How well do first-principles methods describe ScAgGe (P-62m)?

Lattice constant a: experiment: 6.865 Å (Guinier powder X-ray diffraction) | calculated: r2SCAN meta-GGA 6.882 Å; DFT-LDA 6.741 Å; GGA-PBEsol 6.813 Å
Lattice constant c: experiment: 4.029 Å (Guinier powder X-ray diffraction) | calculated: DFT-LDA 3.958 Å; r2SCAN meta-GGA 4.033 Å; GGA-PBEsol 3.997 Å